Simulation summary

DFT-r2SCAN run on CaY₂Au₂AgIn₃ [No. 44] finished: atomic volume = 23.0 Å³/atom
r2SCAN+D3(BJ) run on C₁₈H₁₆O₄S₂ [No. 14], under 4 GPa finished: atomic volume = 8.3 Å³/atom; vs experiment: C18H16O4S2 (P21/c) at ambient pressure: volume = 10.39 Å³/atom (293 K, diffraction)